## IGZO (InGaZnO₄) (#160), (112̄0) surface plane, 6.6 Å film
vdW-DF2 results
computed Eg: 1.65 eV
experimental value: bulk InGaZnO4 (R-3m): band gap 3.5 eV (single crystal)

## In₂AgSn (#123)
PW91 results
computed Eg: 0.00 eV

## scotlandite (lead sulfite), (0 1 0) surface plane, 10.8 Å film
GGA-PBE results
computed Eg: 3.10 eV

## PtPBr (#156)
optB88-vdW results
remark: doubtful: the gap is so narrow that the bands may be crossed or inverted
computed Eg: 0.07 eV

## lutetium tantalate (LuTaO₄) (#7), (0 1 0) surface plane, 10.1 Å film
DFT-LDA results
computed Eg: 3.68 eV

## V₂MoO₈ (#8)
B3LYP results
computed Eg: 2.49 eV

## (1 0 0)-oriented MoSi2-type FeAl₂ surface (#139), 4.5 Å film
GGA-PBEsol results
remark: doubtful
computed Eg: 0.00 eV

## RbTlGa₂Se₂Te₂ (#22)
HSE06@PBE results
computed Eg: 1.90 eV

## HfGeZrTiO₈ (#3)
HSE06 hybrid DFT results
computed Eg: 4.64 eV

## (1 1 0)-oriented PtAgCuZn surface (#25), 6.7 Å film
GGA-PBEsol results
computed Eg: 0.00 eV

## (112̄0)-oriented Al₂CS surface (#160), 5.2 Å film
GGA-PBEsol results
remark: doubtful: the gap is so narrow that the bands may be crossed or inverted
computed Eg: 0.02 eV

## MgHg2S3 (P3m1)
LAK results
computed Eg: 0.84 eV

## SrPbHfZrO₆ (#160)
r2SCAN meta-GGA results
computed Eg: 4.06 eV

## (0 1 0)-oriented γ-aluminum hydride surface, 3.7 Å film
revPBE+D3(BJ) results
computed Eg: 3.35 eV
experimental value: bulk AlH3 (R-3c): optical gap 3.72 eV (powder, UV-vis diffuse reflectance absorption edge)

## Ca₆N₂BiSb (#225)
LDA (VWN) results
computed Eg: 0.38 eV

## AlGaAs2 (Cm), (010) surface, 6.0 Å film
HSE06@PBE results
computed Eg: 1.53 eV

## CoNiGe₂ (#31)
BLYP results
computed Eg: 0.00 eV

## (112̄0)-oriented Cu₂SnBi surface (#187), 4.2 Å film
MS2 results
computed Eg: 0.00 eV

## Sr2HfZrO6 (P4/mbm)
GGA-PBE results
computed Eg: 3.93 eV

## (1 0 0)-oriented AgCu₂Cl₃ surface (#119), 5.7 Å film
GLLB-SC results
computed Eg: 2.87 eV

## In2Ga3AlAs5P (Cm)
GGA-PBEsol results
computed Eg: 0.36 eV

## silver tantalate (AgTaO₃) (#167)
HSE06 hybrid DFT results
computed Eg: 3.26 eV

## iridium ditelluride (IrTe₂) (#12)
RPBE results
computed Eg: 0.00 eV
experimental value: band gap 0 eV (a metal, no gap)

## beta-silicon nitride (#176)
WC results
computed Eg: 4.04 eV
experimental value: Si3N4 (amorphous): band gap 5.0 eV (298 K)

## fcc La (Fm-3m)
WC results
computed Eg: 0.00 eV
experimental value: band gap 0 eV (a metal, no gap)

## LaY3O6 (P3m1)
HSE06+D3(BJ) results
computed Eg: 5.59 eV

## KLaTiO4 (P4/nmm), (100) surface, 5.7 Å film
r2SCAN meta-GGA results
computed Eg: 2.76 eV
experimental value: bulk KLaTiO4 (P4/nmm): band gap 4.09 eV (powder)

## (101̄0)-oriented Ga₅AlN₆ surface (#157), 14.3 Å film
GGA-PBEsol results
computed Eg: 2.10 eV

## (0 1 0)-oriented monoclinic zirconia surface, 7.8 Å film
DFT-LDA results
computed Eg: 2.10 eV
experimental value: bulk ZrO2 (P21/c): band gap 5.5 eV

## (0 1 0)-oriented Ga₄AlAs₅ surface (#8), 6.1 Å film
PBE0@PBE results
computed Eg: 1.65 eV
experimental value: Al0.2Ga0.8As (alloy, F-43m): band gap 1.7 eV (film, host layers of quantum well solar cell)

## (0 0 1)-oriented rock-salt sodium fluoride surface (#225), 11.7 Å film
rSCAN results
computed Eg: 6.53 eV
experimental value: bulk NaF (NaCl structure, Fm-3m): band gap 11.6 eV

## chalcopyrite zinc silicon arsenide (#122)
PBE0 results
computed Eg: 2.30 eV
experimental value: band gap 1.7 eV (chalcopyrite, 298 K)